Calculated properties

In experiments on Cd0.5Zn0.5S0.5Se0.5 (wurtzite, P63mc), the band gap is 2.45 eV (film, 300 K, optical transmission). When ordered Cd$_{0.5}$Zn$_{0.5}$S$_{0.5}$Se$_{0.5}$ (Pmc2$_{1}$, No. 26) (+1.2% uniaxial strain along [010]) is calculated with DFT-PBEsol, the calculated bandgap is 0.91 eV.
When Hf$_{2}$O$_{6}$Zr (I4/mmm, No. 139) (at 4 GPa) is calculated with HSE06@PBE, the calculated bandgap is 5.54 eV.
When O$_{6}$PtSr$_{4}$ (R$\bar{3}$c, No. 167) (-1% uniaxial strain along [1-100]) is calculated with DFT-PBEsol, the calculated bandgap is 2.18 eV.
When Lu4Ti3O12 (R-3) (-1% biaxial strain in the (0001) plane) is calculated with DFT (r2SCAN), the calculated bandgap is 3.30 eV.
When N$_{2}$SiZn (P2$_{1}$/c, No. 14) (-1% biaxial strain in the (001) plane) is calculated with DFT-PBE, the calculated bandgap is 3.05 eV.
When CsCl-type MgSc is calculated with PBEsol+U, the calculated bandgap is 0.00 eV.
We ran DFT (LDA) on In$_{2}$N$_{3}$Y (P$\bar{3}$m1, No. 164) and found that its calculated bandgap is 1.13 eV.
When PbTi2SnO6 (P4mm) (-0.75% biaxial strain in the (110) plane) is calculated with DFT (r2SCAN), the calculated bandgap is 1.12 eV.
When AlCo$_{2}$W (Fm$\bar{3}$m, No. 225) (spins alternating (110) planes) is calculated with SCAN, the calculated bandgap is 0.00 eV.
When an atomically thin sheet of Hf2Sn2TeS3Se4 (in-plane εxx = εyy = +2%) is calculated with DFT (r2SCAN), the calculated bandgap is 0.58 eV.
When Nb$_{2}$O$_{6}$Pb (R3, No. 146) (+1% biaxial strain in the (0001) plane, other dimensions held) is calculated with DFT-PBEsol, the calculated bandgap is 2.58 eV.
When Al$_{3}$As$_{3}$B$_{2}$P$_{2}$ (Imm2, No. 44) is calculated with revPBE+D3(BJ), the calculated bandgap is 0.37 eV.
We ran PBE+D2 on Fe$_{2}$Si$_{5}$ (P4/mmm, No. 123) and found that its calculated bandgap is 0.00 eV.
We ran DFT (r2SCAN) on Ba$_{2}$O$_{9}$Sn$_{3}$Sr (Pmmm, No. 47) (on the lattice of Ba2SrTi3O9) and found that its calculated bandgap is 2.62 eV.
Experiment gives unstrained SrTe (Fm-3m) a smallest direct gap of 3.6 eV (optical spectroscopy). When rock-salt SrTe (Fm-3m) (+2% uniaxial strain along [111], other dimensions held) is calculated with PBE0@PBE, the calculated bandgap is 3.23 eV.
We ran LAK on In2GaAlSbAs3 (Pmm2) (+2% uniaxial strain along [010]) and found that its calculated bandgap is 0.87 eV.
We ran DFT-PBE on PbTe$_{3}$Zr (P4mm, No. 99) (remark: doubtful: the gap is so narrow that the bands may be crossed or inverted) and found that its calculated bandgap is 0.14 eV.
Experimentally, unstrained AlLaO3 (perovskite) has a band gap of 5.6 eV (d-state bandgap). When AlLaO$_{3}$ (Imma, No. 74) (+1.2% biaxial strain in the (001) plane) is calculated with DFT-PBE, the calculated bandgap is 3.86 eV.
When a sheet of VSe2 (-3% uniaxial strain along a shortest lattice vector) is calculated with DFT-PBE, the calculated bandgap is 0.00 eV.
We ran DFT-PBEsol on T′-La2CuO4 (I4/mmm) (+2.4% uniaxial strain along [110]) and found that its calculated bandgap is 0.00 eV.
We ran hybrid DFT (HSE06) on Ag$_{3}$Li$_{4}$NaS$_{4}$ (P$\bar{4}$3m, No. 215) and found that its calculated bandgap is 2.14 eV.
When Br$_{2}$GeI$_{2}$Pb (R$\bar{3}$m, No. 166) is calculated with DFT-PBEsol, the calculated bandgap is 1.29 eV.
When Ni$_{2}$SrTiZn (Amm2, No. 38) (+1% biaxial strain in the (001) plane) is calculated with DFT (r2SCAN), the calculated bandgap is 0.00 eV.
In the lab, In0.5Al0.5N (alloy, wurtzite, P63mc) shows an optical gap of 2.56 eV (film, sputtered on sapphire, degenerate n-type 10^20-10^21 cm-3, Burstein-Moss shifted). We ran r2SCANh on ordered In$_{0.5}$Al$_{0.5}$N (P3m1, No. 156) and found that its calculated bandgap is 1.28 eV.